First-principles data

At the r2SCAN meta-GGA level, double perovskite InO₆Sr₂Ta shows a calculated band gap of 4.80 eV. Measurements on it find a band gap of 3.84 eV (powder, diffuse reflectance).
According to DFT (PBEsol), PW in I4₁md, No. 109 has a calculated band gap of 0.00 eV. In experiments on PW (Pnma), the band gap is 0 eV (a metal, no gap).
At the HSE06 hybrid DFT level, Ag₃LiO₂ in Ibam, No. 72 shows a calculated band gap of 1.84 eV.
At the G0W0 with spin-orbit coupling level, LiCdBS3 in P31 shows a calculated band gap of 4.46 eV.
At the DFT (PBEsol) level, ordered Ba₀.₅Ca₀.₅CO₃ in R3̄, No. 148 shows a calculated band gap of 4.82 eV.
According to PBE0, F₄LiOTa in Imm2, No. 44 has a calculated band gap of 7.18 eV.
At the DFT (PBEsol) level, BaCd₄Mg₄ in I4/mmm, No. 139 shows a calculated band gap of 0.00 eV.
At the r2SCAN+rVV10 level, BiSe in P4/nmm, No. 129 shows a calculated band gap of 0.00 eV.
At the r2SCAN+rVV10 level, K₃NO₃ in P4̄2₁m, No. 113 shows a calculated band gap of 0.26 eV.
At the HSE06 hybrid DFT level, BaBi₂Ca₂ in Cmc2₁, No. 36 shows a calculated band gap of 0.64 eV.
According to HSE06 hybrid DFT, MgO₆Sn₂Sr in R3, No. 146 has a calculated band gap of 4.07 eV.
According to r2SCAN meta-GGA, Cs4Rb2(O2)3 in Immm has a calculated band gap of 2.11 eV.